| crystal | space group | case | functional | remark | result | measured |
|---|---|---|---|---|---|---|
| NaCoF4 | Cmmm | -1% biaxial strain in the (001) plane | PBEsol | - | net magnetic moment μ 0.67 μB/atom | - |
| In | Pm-3m | - | PET-OMat-S (machine-learned potential) | - | average volume per atom 30.3 Å^3/atom | In (I4/mmm): volume = 26.14 Å³/atom (diffraction) |
| Bi3N5 | Imm2 | - | PET-OMat-S (machine-learned potential) | without LO-TO splitting | ω_max(Γ) 557 cm^-1 | - |
| B2 YZn | - | - | SevenNet-0 (machine-learned potential) | - | K0 61 GPa | bulk modulus = 62 GPa |
| rhombohedral PtAu | R3̄m, rhombohedral | +1.6% biaxial strain in the (0001) plane | PBEsol | - | average volume per atom 16.3 Å^3/atom | - |
| Si3N4 | I-43d | on the lattice of Ge3N4 | PBE | - | mean nearest-neighbour distance 1.857 angstrom; average of the 4 shortest interatomic distances from the Si site 1.857 angstrom | - |
| TaW3S2Se6 | Pm | +1.5% uniaxial strain along [001] | LDA | - | electronic density of states near the Fermi level (within about 0.4 eV) 0.261 states/eV per atom; strain-induced change in total energy 0.991 meV/atom; uniaxial stress σ (positive in tension) 1.046 GPa | - |
| monoclinic SnHfSiO₆ | P2, monoclinic | on the lattice of SnGeSiO6 | HSE06@PBE | - | calculated VBM–CBM gap 5.09 eV | - |
| tetragonal Hf₂ZrNbO₈ | P4̄m2, tetragonal | - | PBE | - | average volume per atom 11.2 Å^3/atom | - |
| monoclinic MgCd₂Zn₃O₆ | Cm, monoclinic | +1.2% biaxial strain in the (100) plane | MACE-MPA-0+D3(BJ) (machine-learned potential) | - | average volume per atom 13.5 Å^3/atom | - |
| 1T-VS₂ | - | on the lattice of VSe2 | PBE+D3(BJ) | doubtful | c-axis unscreened plasma energy 0.911 eV; ρλ product along [001] 166.1 10⁻¹⁶ Ω m² | - |
| orthorhombic Ag₃CuIn₄ | Pmm2, orthorhombic | - | LAK | - | electronic density of states near the Fermi level (within about 0.2 eV) 0.307 states/eV per atom | - |
| tetragonal LaBiV₂O₈ | I4̄m2, tetragonal | - | r2SCAN | - | calculated k-mesh bandgap (can be wider than the actual bandgap, values under 0.1 eV given as 0) 3.28 eV | - |
| 4H-SiC | - | +1.5% biaxial strain in the (0001) plane | MEAM (force field) | - | strain-induced change in total energy 9.132 meV/atom; mean in-plane stress (negative in compression) 9.238 GPa | - |
| monoclinic W₂NbCN₂ | Cm, monoclinic | Cm order with 67% unlike pairs | TPSS | - | electronic density of states near the Fermi level (within about 0.4 eV) 0.377 states/eV per atom | - |
| Au | - | - | EAM (force field) | - | K0 146 GPa | bulk modulus = 171 GPa (isothermal) |